[N12-SX] Nb2CaS6 in #12, uniaxially strained by -2% along [100]: calculated band-gap energy = 1.78 eV
[LDA] CrBaF6 in #225, parallel spin alignment: calculated band-gap energy = 0.00 eV
[MS0] CrWSi4C6 in #156: calculated band-gap energy = 0.00 eV
[r²SCAN+D3(BJ)] CdSn2S3 in #65, ordered, space group Cmmm: calculated band-gap energy = 0.00 eV
[r²SCAN+D3(BJ)] Hf3Se4Te2 in #12, 0.5 GPa: calculated band-gap energy = 0.16 eV
[HSE06] Al3Ga4NAs6 in #160: calculated band-gap energy = 0.41 eV
[r²SCAN0] chalcopyrite-type zinc germanium diphosphide, uniaxially strained by +3% along [110]: calculated band-gap energy = 2.57 eV; vs observed: unstrained ZnGeP2 (chalcopyrite, I-42d): band gap 2.2 eV (298 K)
[TASK] C6H10N22O4 in #2: calculated band-gap energy = 3.44 eV
[M05-2X] Te2Se in #160, biaxially strained by +2.4% in the (0001) plane, cell otherwise fixed: calculated band-gap energy = 2.35 eV
[r²SCAN] CoIn2 in Fddd, +1.5% uniaxial strain along [001]: calculated band-gap energy = 0.00 eV
[LDA] stannite CdCu2GeTe4, shear strain of +4.5% between the [110] and [001] directions: calculated band-gap energy = 0.00 eV
[LDA+U] NiBaC2O6 in #166 (remark: not the ground state): calculated band-gap energy = 2.99 eV
[HSE06] L10 CoPt in P4/mmm: calculated band-gap energy = 0.00 eV; vs observed: CoPt (phase not stated): band gap 0 eV (metallic, no gap)
[r²SCANh] Ca6SnSiO2 in P4/mmm: calculated band-gap energy = 0.56 eV
[HSE06] GaZnTi2 in #123, biaxially strained by +3.6% in the (001) plane, cell otherwise fixed: calculated band-gap energy = 0.00 eV
[WC] Cd2Mg2TeSe3 in #42: calculated band-gap energy = 1.38 eV
[HSE06] In6AlPSb6 in Imm2: calculated band-gap energy = 0.27 eV
[r²SCAN] Cd4Bi2O in I4/mmm, on the lattice of Ca4Bi2O: calculated band-gap energy = 0.00 eV
[LAK] MgHg5Se6 in R32, on the lattice of MgPb5Se6: calculated band-gap energy = 0.00 eV
[HSE06] Hg4ZnSeTe4 in I-4m2, +2% biaxial strain in the (001) plane: calculated band-gap energy = 0.16 eV
[r²SCAN0] SnAlAuSe4 in #82: calculated band-gap energy = 2.45 eV
[TASK] Ga2S2Te in I41md, +1% uniaxial strain along [100]: calculated band-gap energy = 3.12 eV
[SCAN] Ge4SSeTe2 in #160, 30% unlike-species pairs, R3m ordering: calculated band-gap energy = 0.41 eV
[HSE06] HgInPS in R3m, on the lattice of HgInPSe: calculated band-gap energy = 0.68 eV
[r²SCANh] GaZnAgS3 in #8, +2% (001) biaxial strain: calculated band-gap energy = 1.78 eV
[HSE06] Hg2Mg3S3Te2 in #119: calculated band-gap energy = 1.28 eV
[r²SCAN] Si5Ge4Sn in #44, +2.4% [001] uniaxial strain, lateral dimensions fixed: calculated band-gap energy = 0.34 eV
[HSE06] Sb2Te2Se in #71: calculated band-gap energy = 0.00 eV; vs observed: Sb2Te2Se (alloy, R-3m): band gap 0.42 eV (98 K, FTIR)
[LDA+SOC] Pt3Co in #65: calculated band-gap energy = 0.00 eV
[HSEsol] Ni6Pd2CoFe3 in #99, +1% (110) biaxial strain: calculated band-gap energy = 0.00 eV
[PBEsol] Pb3Ba in #166, biaxially strained by +1.6% in the (0001) plane, cell otherwise fixed: calculated band-gap energy = 0.00 eV; vs observed: unstrained Pb3Ba (R-3m): band gap 0 eV (a metal, no gap)
[BEEF-vdW] Pd5TlSb in P4/mmm: calculated band-gap energy = 0.00 eV